Formation energy: theory against experiment

LaMnO3 (Pnma). Calculations give -2.611 eV/atom with DFT (PBE), -2.808 eV/atom with hybrid DFT (HSE06) and -3.01 eV/atom with DFT (r2SCAN). Experiment gives -1425 kJ/mol, or -2.954 eV/atom (formation enthalpy, 298.15 K, experimental standard enthalpy).

TeF4 (P212121). Calculations give -2.231 eV/atom with DFT (r2SCAN), -2.251 eV/atom with r2SCAN+D4 and -2.13 eV/atom with HSE06+D3. In the lab it is -1032.2 kJ/mol, or -2.1396 eV/atom (formation enthalpy, 298 K).

Ca3Al2Si3O12 (Ia-3d). Calculations give -3.148 eV/atom with hybrid DFT (HSE06), -3.127 eV/atom with DFT (PBEsol) and -3.01 eV/atom with DFT (PBE). In the lab it is -1583.8 kcal/mol, or -3.434 eV/atom (formation enthalpy, grossular), -6640 kJ/mol, or -3.4409 eV/atom (formation enthalpy, grossular, 298.15 K), -6622 kJ/mol, or -3.4317 eV/atom (formation enthalpy, grossular, 298 K) and -6636.5 kJ/mol, or -3.4391 eV/atom (formation enthalpy, grossular, 298 K, derived from experimental results).

LiCN (Pnma). Calculations give -0.298 eV/atom with hybrid DFT (HSE06), -0.262 eV/atom with DFT (PBE) and -0.22 eV/atom with DFT (PBEsol). Experiment gives -121 kJ/mol, or -0.418 eV/atom (formation enthalpy).

Ni3Sn4 (C2/m). Calculations give -0.256 eV/atom with hybrid DFT (HSE06), -0.173 eV/atom with DFT (r2SCAN) and -0.291 eV/atom with DFT (PBEsol). Experiment gives -168 kJ/mol, or -0.249 eV per atom (formation enthalpy) and -177.3 kJ/mol, or -0.2625 eV/atom (formation enthalpy).

FeBr3 (R-3). Calculations give -0.658 eV/atom with r2SCAN+U+rVV10, -0.449 eV/atom with DFT (PBE) and -0.679 eV/atom with r2SCAN+rVV10. Measurements give -63.9 kcal/mol, or -0.693 eV/atom (formation enthalpy, 298 K), -62.8 kcal/mol, or -0.681 eV/atom (formation enthalpy) and -268 kJ/mol, or -0.694 eV/atom (formation enthalpy).

alpha′H-Ca2SiO4. Calculations give -3.33 eV/atom with r2SCAN0 and -3.293 eV/atom with DFT (r2SCAN). Experiment gives -539 kcal/mol, or -3.339 eV/atom (formation enthalpy, γ, single crystal, 298 K) and -2253 kJ/mol, or -3.336 eV/atom (formation enthalpy, γ, 298 K).

rhombohedral GaF3. Calculations give -2.903 eV/atom with DFT (r2SCAN), -2.628 eV/atom with DFT (PBEsol) and -2.816 eV/atom with DFT (LDA). Measurements give -1160 kJ/mol, or -3.01 eV/atom (formation enthalpy, 298 K, thermochemical tables), -1163 kJ/mol, or -3.0134 eV/atom (formation enthalpy, 298 K) and -1175 kJ/mol, or -3.045 eV/atom (formation enthalpy).